DFT results

Task: estimate the DFT-PBEsol result for Mg2Zr2Cd (I4/mmm).
Answer: energy of formation -0.04 eV/atom

Q: What does DFT-HSE06 give for ZrAuLi (I4mm) (remark: doubtful: it includes the strain energy of another functional's geometry)?
A: The energy of formation is -0.26 eV/atom.

Task: estimate the PBEsol+D3(BJ) result for In2Ga2As3Sb (Amm2).
Answer: energy of formation -0.12 eV/atom

Q: What does TM give for Co3PtAl4 (R3) (remark: doubtful: it includes the strain energy of another functional's geometry)?
A: The energy of formation is -0.55 eV/atom.

Q: What does MS-PBEl give for Pb3Zn2Te5 (R3m) (remark: doubtful: it includes the strain energy of another functional's geometry)?
A: The energy of formation is -0.34 eV/atom.

Task: estimate the optB86b-vdW result for CdNbAu2 (P4/mmm).
Answer: energy of formation -0.18 eV/atom

Q: What does DFT-r2SCAN give for IrPdIn (C2/m)?
A: The energy of formation is -0.15 eV/atom.

Q: What does r2SCAN+rVV10 give for SrNiAuZn2 (Cmcm)?
A: The energy of formation is -0.33 eV/atom.

Q: What does optB86b-vdW give for RhZnCu4 (F-43m)?
A: The energy of formation is 0.05 eV/atom.

Task: estimate the DFT-r2SCAN result for HgZn3S3Se (P3m1).
Answer: energy of formation -0.74 eV/atom

Task: estimate the MS-B86bl result for Ti4AlAsN2 (P-6m2).
Answer: energy of formation -1.18 eV/atom

Task: estimate the DFT-r2SCAN result for Lu2AsBi (R-3m).
Answer: energy of formation -1.28 eV/atom

In the lab, CaSi2 (R-3m) shows a formation enthalpy of -113 kJ/mol (give or take 0.017, at 298 K, from vapour pressures by Knudsen effusion).
Task: estimate the MACE-MPA-0 (machine-learned potential) result for CaSi2 (P4332).
Answer: energy of formation -0.33 eV/atom

Q: What does DFT-PBEsol give for ZrPtCoAl (F-43m) (remark: not the ground state)?
A: The energy of formation is -0.73 eV/atom.

Task: estimate the DFT-PBEsol result for ZnAsP (Cm).
Answer: energy of formation 0.16 eV/atom

Task: estimate the PET-OMAD-S (machine-learned potential) result for MoGe (P213).
Answer: energy of formation -0.21 eV/atom